Calculations on Cd$_{2}$Te$_{3}$Zn in P3m1 with PBE0@PBE (remark: doubtful: differences from other cells or methods may come from unequal k-meshes, smearings or other settings) yield a calculated E$_{gap}$ of 2.05 eV.
With GGA-PBE, we obtain for C$_{2}$Ge$_{3}$ in Cm (under biaxial strain of +0.75% in the (001) plane) a density of electronic states g(E) within roughly 0.2 eV on either side of the Fermi level of 0.231 states/eV per atom, a strain energy per atom of 0.528 meV atom⁻¹ and an avg. in-plane stress (+ = tension) of 1.090 GPa.
Calculations on GaSi in Fm-3m with r2SCAN meta-GGA (remark: doubtful: it includes the strain energy of another functional's geometry) yield a ΔH$_{f}$ of 0.41 eV atom⁻¹.
Calculations on Bi$_{2}$In$_{2}$Pt in C2/c with GGA-PBE yield a density of electronic states g(E) within roughly 0.2 eV on either side of the Fermi level of 0.453 states/eV per atom.
Calculations on Al$_{3}$Ga$_{2}$N$_{5}$ in R-3m with GGA-PBE yield a crystal density of 5.387 g/cm³, a mean NN distance of 2.067 Å, a unit-cell parameter a of 2.935 Å, a c of 36.01 Å and a mean Al-site bond distance (CN = 6) of 2.055 Å.
Calculations on Co$_{3}$Ru in C2/m (at the lattice parameters of FeCo$_{3}$) with GGA-PBE yield a net spin moment of 0.80 Bohr magnetons per atom.
With GGA-PBEsol, we obtain for titanium mononitride (under biaxial strain of +2% in the (110) plane) a calculated E$_{gap}$ of 0.00 eV. Experiment gives unstrained TiN (rock-salt (B1), Fm-3m) a band gap of 0 eV (a metal, no gap).
With r2SCAN+rVV10, we obtain for Al$_{2}$AsP in P3m1 a reciprocal of the direction-averaged inverse hole effective mass of 0.354 mₑ.
Calculations on AlBP2 in Amm2 with PBE+D4 (remark: doubtful: the gap is so narrow that the bands may be crossed or inverted) yield a calculated lowest direct bandgap of 0.386 eV.
With DFT-LDA, we obtain for magnesium nitride chloride in R-3m (+1.5% [11-20]/[1-100] shear strain) a m$_{e}$* of 0.23 mₑ.
Calculations on BiGa4AlN6 in P3m1 with PET-MAD-S 1.6 (machine-learned potential) yield a ΔH$_{f}$ of -0.49 eV atom⁻¹.
With GGA-PBEsol, we obtain for CrFe$_{2}$ in Fmmm (remark: not the ground state) a V/N of 10.9 Å³/atom.
With GGA-PBEsol, we obtain for InHgO in P4/mmm a crystal density of 9.713 g/cm³, a mean NN distance of 2.420 Å, a unit-cell parameter a of 3.413 Å, a c of 4.865 Å and a mean Hg-site bond distance (CN = 4) of 2.413 Å.
Calculations on Na$_{2}$Te$_{4}$Zn$_{3}$ in P-43m with PBE0 yield a calculated E$_{gap}$ of 2.74 eV.
Calculations on SiSn in Cm (+0.75% uniaxial strain along [010]) with r2SCAN meta-GGA yield a V/N of 27.0 Å³/atom.
Calculations on BeCdS$_{3}$Zn in P3m1 with GGA-PBE yield a bulk modulus K of 66 GPa.
With DFT-LDA, we obtain for an isolated sheet of tungsten disulphide (uniaxial strain ε$_{xx}$ = +3%, x ∥ shortest lattice vector) an ionization potential of 5.82 eV.
Calculations on BaSeTe in Fmmm (+1% biaxial strain in (010), no Poisson relaxation) with vdW-DF yield a strain energy per atom of 1.915 meV atom⁻¹ and an avg. in-plane stress (+ = tension) of 0.782 GPa.
Calculations on O$_{6}$OsSr$_{2}$Zn in P4/mmm with GGA-PBE yield a density of electronic states g(E) within roughly 0.2 eV on either side of the Fermi level of 0.605 states/eV per atom.
With GGA-PBE, we obtain for Ga3AlPSb3 in Cm (+3.6% shear strain between [100] and [010]) a calculated E$_{gap}$ of 0.00 eV.
With GGA-PBE, we obtain for AuCuPb4Sn4 in C2 (-1% (001) biaxial strain) a distance from Sn to its farthest first-shell neighbor of 3.472 Å and an ε$_{zz}$ (z normal to the (001) plane) of 0.951 %.
Calculations on MgO$_{2}$Zn in Cm (under biaxial strain of -1% in the (100) plane) with HSE06+D3(BJ)-ATM yield a calculated lowest direct bandgap of 3.794 eV. When MgO2Zn (alloy, P63mc) is measured, the band gap is 4.5 eV (film).
With r2SCAN+D4, we obtain for Na9Ga4 in Cmcm (+3% biaxial strain in the (001) plane) (remark: doubtful) a density of electronic states g(E) within roughly 0.4 eV on either side of the Fermi level of 0.358 states/eV per atom.
Calculations on TlO4Cl in F-43m (+1.5% biaxial strain in the (110) plane) with DFT-LDA (remark: doubtful) yield a m$_{e}$* of 0.73 mₑ.
Calculations on Li$_{2}$O$_{5}$Sn$_{2}$ in Ccc2 ([010] axis strained uniaxially by +1.5%) with GGA-PBEsol yield a distance from Sn to its farthest first-shell neighbor of 2.006 Å and a mean lateral strain ε$_{lat}$ of -0.698 %.
With GGA-PBEsol, we obtain for AgNb$_{4}$ in I4/mmm a density of electronic states g(E) within roughly 0.2 eV on either side of the Fermi level of 1.097 states/eV per atom.
Calculations on rock salt germanium monoselenide in Fm-3m (under biaxial strain of -1.5% in the (001) plane) with revPBE yield a strain energy per atom of 5.879 meV atom⁻¹ and an avg. in-plane stress (+ = tension) of -2.596 GPa.
With GGA-PBEsol, we obtain for As$_{2}$RuSn in R3m (0.5 GPa) a V/N of 23.5 Å³/atom.
Calculations on Ge$_{2}$Sn in P6/mmm with MACE-MPA-0 (machine-learned potential) yield a G$_{H}$ of 7.43 GPa, an isotropic Young's modulus in the Voigt–Reuss–Hill (VRH) scheme of 21.39 GPa and an energy relative to the P3m1 phase of 203.6 meV atom⁻¹.
With GGA-PBEsol, we obtain for Pb$_{2}$S$_{2}$SeSn in I4mm ([100] axis strained uniaxially by +1.5%) a c of 17.73 Å, a crystal density of 7.165 g/cm³, a mean NN distance of 2.890 Å, a d$_{min}$(Se–first shell) of 2.973 Å, a distance from Se to its farthest first-shell neighbor of 3.050 Å and a mean lateral strain ε$_{lat}$ of -0.482 %.
Calculations on Ba$_{2}$O$_{6}$PbZr in Fm-3m (under biaxial strain of -0.75% in the (111) plane) with PET-OMat-S (machine-learned potential) yield a V/N of 15.6 Å³/atom.
Calculations on strontia in Fm-3m (at the lattice parameters of BaO) with rigid-ion Morse (force field) yield a G$_{H}$ of 23.54 GPa, an isotropic Young's modulus in the Voigt–Reuss–Hill (VRH) scheme of 52.19 GPa, an elastic constant C$_{11}$ of 45.24 GPa, an elastic constant C$_{12}$ of 10.72 GPa and an elastic constant C$_{44}$ of 28.98 GPa. Measurements on unstrained SrO (cubic, Fm-3m) find a Young's modulus of 143 GPa (293 K, polycrystal average from single-crystal data). Measurements on unstrained SrO (rocksalt, Fm-3m) find a shear modulus of 59 GPa.